First-principles data

## SnSi5Ge6 (space group P2)
HSE06 results
theoretical largest eigenvalue gap in the neighborhood of the Fermi level: 0.998 eV
theoretical E_gap (HOMO-LUMO): 0.998 eV

## ZnPSeS2 (space group C2/m), sheet, 2 layers
HSE06+D3 results
mean NN distance: 2.159 Å
separation of the outermost nuclei along the surface normal: 10.20 Å
average interlayer spacing: 6.755 Å

## CdZnTe₂ (space group P1), Mn substituting for Zn (Mn_{Zn}) (site 3 of 4), substitution level 1/8
r2SCAN results
theoretical largest eigenvalue gap in the neighborhood of the Fermi level: 1.357 eV
theoretical E_gap (HOMO-LUMO): 1.357 eV

## alpha-V2O5 (space group Pmmn)
rVV10 results
enthalpy of formation: -2.4 eV per atom
measured: formation enthalpy -1550 kJ/mol (298 K, Kubaschewski thermochemical tables)

## LiMgCl₂Br (space group P2₁/m)
HSE06 results
theoretical energy gap: 6.1 eV

## Pd₇AlGe₂ (space group I4/mmm), neutral Al antisite on the Ge site (Al_{Ge}), 30-atom supercell, referenced to the pure elements
r2SCAN results
E_form: -0.6 eV

## BaPdAgZn, (112̄0) surface slab, thickness ≈ 9 Å
HSE06 results
density of states N(E) averaged over approximately EF ± 0.2 eV: 0.331 states/eV per atom

## Ti₄TaAl₅ (space group P4/mmm), (110) slab, film 7.9 angstroms in thickness
r²SCAN+SOC results
vacuum work function: 4.1 eV

## L12 TaRh₃, Cr substituting for Rh (Cr_{Rh}), substitution level 1/24
rMS-RPBEl results
density of states N(E) averaged over approximately EF ± 0.4 eV: 0.522 states/eV per atom
DOS spin polarization near EF: 2.40 %
maximum atom-resolved spin moment: 2.725 μ_B

## TiV₂WN₂ (space group Imm2)
r2SCAN results
density of states N(E) averaged over approximately EF ± 0.2 eV: 0.717 states/eV per atom

## Y2Cu2O5 (space group C2/m), (100) surface, 5.7 Å film
PBEsol results
specific surface energy: 0.8 J/m²

## Ba₃Pd₄Zn₄ (space group I4̄3m)
optB88-vdW results
remark: doubtful: it includes the strain energy of another functional's geometry
enthalpy of formation: -0.5 eV per atom

## Ca₂Pd₄InSn (space group P3̄m1), (101̄0) slab, film 7.9 angstroms in thickness
AM05 results
theoretical energy gap: 0.0 eV

## Nb₃Mo₃AgAl (space group R3), neutral Ag vacancy defect (v_{Ag}), 32-atom supercell, referenced to the pure elements
r2SCAN results
E_form: 2.0 eV

## Sr₂CuGa (space group R3m)
r2SCAN results
theoretical energy gap: 0.0 eV

## TaNb2W3 (space group P4/mmm)
OFR2 results
density of states N(E) averaged over approximately EF ± 0.2 eV: 0.716 states/eV per atom